Within HSE, CaPdBN (space group P4/nmm) (+2% biaxial strain in the (110) plane) is found to have an average volume per atom of 14.0 Å³/atom.
Within MS1, Sc4SSeTe4 (space group Cm) is found to have a hole conductivity effective mass (directional harmonic mean) of 0.316 m_0.
Mo₃TaS₈ (space group #44) was studied in PET-MAD-S 1.6 (machine-learned potential) (remark: doubtful: it includes the strain energy of another functional's geometry), where its heat of formation equals -1.06 eV/atom.
Within r²SCAN, Mn₂CoMgB (space group #123) is found to have a net magnetization of 1.59 μ_B/atom.
Within rSCAN, Sn₄CuLiNbHf (space group #25) (at the lattice parameters of HfZrLiCuSn₄) is found to have a N(E) within ~0.2 eV of EF of 0.255 states/eV per atom.
In₅BP₂As₄ (space group #99) was studied in GGA-PBEsol (remark: doubtful), where its N(E) within ~0.4 eV of EF equals 0.390 states/eV per atom.
RhCdCl₆ (space group #148) was studied in MS0, where its N(E) within ~0.2 eV of EF equals 0.792 states/eV per atom.
Within HSE, Ga₅Co₄Rh (space group #123) (uniaxial strain ∥ [001]: -1%) is found to have a computed electronic band gap of 0.00 eV.
Zr₅Te₄ (space group #87) (under biaxial strain of +1.6% in the (001) plane) was studied in SevenNet-0 (machine-learned potential), where its strain energy Es equals 3.415 meV atom⁻¹ and its average in-plane stress (tensile positive) equals 1.422 GPa.
Within SevenNet-0 (machine-learned potential), Mn₃B₄ (space group #71) is found to have an average volume per atom of 8.0 Å³/atom. In the lab, it shows a volume of 8.24 Å³/atom (diffraction).
Within MACE-MPA-0 (machine-learned potential), Co₅Fe (space group #65) is found to have an average volume per atom of 11.1 Å³/atom.
Zn₂Sr₂As₃ (space group #12) (biaxially strained by -3.6% in the (001) plane, cell otherwise fixed) was studied in r²SCAN, where its mean nearest-neighbour (NN) spacing equals 2.650 angstrom, its shortest bond length from Sr to its first coordination sphere equals 2.996 angstrom and its maximum distance from Sr to its first-shell neighbors equals 3.390 angstrom.
Within HSE12s, SnMn₃ (space group #194) is found to have a net magnetization of 2.87 μ_B/atom.
Within r²SCAN, ZnMgSe₂ (space group #25) is found to have an average volume per atom of 24.4 Å³/atom.
Within r2SCAN+D3(BJ), V₂Cu₂Se₃S₃ (space group #6) (uniaxial strain ∥ [001]: -0.75%) is found to have an a-axis lattice constant of 6.544 angstrom, a lattice constant b of 3.293 angstrom, a c lattice constant of 8.810 angstrom, a volumetric mass density of 5.269 g/cm³, a mean nearest-neighbour (NN) spacing of 2.357 angstrom and a shortest bond length from S to its first coordination sphere of 2.287 angstrom.
Within r2SCAN+rVV10, ZrIn₂Se₃ (space group #11) is found to have an a-axis lattice constant of 8.137 angstrom, a lattice constant b of 3.862 angstrom, a c lattice constant of 10.46 angstrom, a volumetric mass density of 5.686 g/cm³, a mean nearest-neighbour (NN) spacing of 2.775 angstrom and a ∠(a, c) of the conventional cell of 97.78 deg.
C₆H₅NSe₃ (space group #11) (1 GPa) was studied in rVV10, where its computed electronic band gap equals 0.51 eV.
germanium carbide (GeC) (space group #160) was studied in r²SCAN, where its average volume per atom equals 11.9 Å³/atom.
AlInS₂ (space group #15) was studied in SevenNet-l3i5 (machine-learned potential) (remark: doubtful: it relaxed to a cell whose proportions differ from the given one's by over 8%; without LO-TO splitting), where its highest Γ-point phonon frequency equals 470 1/cm.
iodine(V) fluoride (IF₅) (space group #36) (under biaxial strain of +3% in the (001) plane) was studied in HSE06+D3, where its computed electronic band gap equals 6.57 eV.
Mg2Ni2Si3 (space group C2/m) was studied in MACE-MPA-0 (machine-learned potential), where its heat of formation equals -0.33 eV/atom.
Within GGA-PBEsol, Al₂InScCu₄S₄Se₄ (space group #5) is found to have an average volume per atom of 20.8 Å³/atom.
Within CHGNet 0.3.0 (machine-learned potential), lead(II) carbonate (PbCO₃) (space group #155) is found to have an average volume per atom of 15.6 Å³/atom. In the lab, PbCO3 (Pnma) shows a volume of 13.54 Å³/atom (diffraction).
Within SevenNet-l3i5+D3(BJ) (machine-learned potential), C10H6O6 (space group C2/c) is found to have an average volume per atom of 9.9 Å³/atom. In experiments on it, the volume is 10.47 Å³/atom (296 K, diffraction).
Pt2Pb3 (space group P-3m1) (on the lattice of Pt2In3) was studied in AM05, where its N(E) within ~0.2 eV of EF equals 0.409 states/eV per atom.
Within PET-OMat-S (machine-learned potential), Ni2PSb2Cl (space group P21) (remark: without LO-TO splitting) is found to have a highest Γ-point phonon frequency of 318 1/cm.
Within HSE, SnGd₃O (space group #221) is found to have a N(E) within ~0.2 eV of EF of 0.553 states/eV per atom, a degree of spin polarisation around EF of 37.72 % and a largest local spin magnetic moment μ_spin of 7.138 μ_B.
Within rev-vdW-DF2, PtNbHfS₆ (space group #156) (uniaxial strain ∥ [112̄0]: -1%) is found to have a R at 589 nm of 43.22 %, a real refractive index (589 nm) of 3.897, an optical extinction coefficient at a wavelength of 589 nm of 1.863, a real refractive index (193 nm) of 2.065 and an optical extinction coefficient at a wavelength of 193 nm of 1.693.
Ir₆FeRu (space group #123) was studied in GGA-PBEsol, where its N(E) within ~0.4 eV of EF equals 1.022 states/eV per atom and its largest local spin magnetic moment μ_spin equals 2.159 μ_B.
Hf2Nb2WC5 (space group R3m) was studied in GGA-PBEsol, where its lowest optical phonon frequency at Γ (imaginary shown as negative) equals 80.94 1/cm.
Within GGA-PBEsol, Zn₁₇La₂ (space group #166) is found to have an average volume per atom of 16.0 Å³/atom. As measured, it has a volume of 16.89 Å³/atom (diffraction).
VScMg₂O₆ (space group #146) was studied in HSE, where its electron band mass equals 3.45 m_0.